DFT results

Tl$_2$NaInF$_6$ (space group I4/m) | revPBE0 | calculated minimum direct band gap: 6.412 eV
Cd₅SSeTe₃ (space group R3m), -0.8% [0001] uniaxial strain | DD-r2SCANH | calculated minimum direct band gap: 1.338 eV
Sc$_3$GaAlN$_5$ (space group I4mm) | HSE06 | calculated minimum direct band gap: 1.414 eV
wurtzite-stannite Cu$_2$ZnSiS$_4$, under uniaxial strain of +0.75% in the [001] direction | RS-DDH | calculated minimum direct band gap: 2.659 eV; vs lab value: unstrained Cu2ZnSiS4 (wurtz-stannite, Pmn21): smallest direct gap 3.32 eV (300 K)
SrCu$_2$O$_2$ (space group I4$_1$/amd), under uniaxial strain of -2% in the [001] direction | mBEEF | calculated minimum direct band gap: 2.262 eV; vs lab value: SrCu2O2 (I41/amd): band gap 3.2 eV (p-type)
CoGaS (space group Pmn2$_1$), at the lattice parameters of IrGaS | HSE06 (remark: doubtful) | calculated minimum direct band gap: 0.533 eV
LiAgGa$_2$Se$_3$Te (space group P1), at the lattice parameters of LiAgAl$_2$Se$_3$Te | LDA | calculated minimum direct band gap: 1.062 eV
KZn2InSe4 (space group I222) | HSE06 | calculated minimum direct band gap: 2.347 eV | directionally averaged hole effective mass (harmonic mean): 0.789 m₀
BN (space group Fmm2) | HSE06 | calculated minimum direct band gap: 5.920 eV; vs lab value: BN (hexagonal (layered), P63/mmc): smallest direct gap 6.42 eV (film, 300 K, photocurrent excitation spectroscopy)
Sc$_2$GaN$_3$ (space group P2/m), at the lattice parameters of Sc$_2$AlN$_3$ | HSEsol | calculated minimum direct band gap: 1.570 eV
Mg$_3$Hf$_2$TiIr$_3$Al$_3$ (space group Imm2), under biaxial strain of +1.5% in the (001) plane, other dimensions fixed | HSE06 | calculated minimum direct band gap: 1.676 eV
In$_2$Ga$_2$SSe$_3$ (space group Pm), -2% biaxial strain parallel to (001) | DD-r2SCANH | calculated minimum direct band gap: 2.247 eV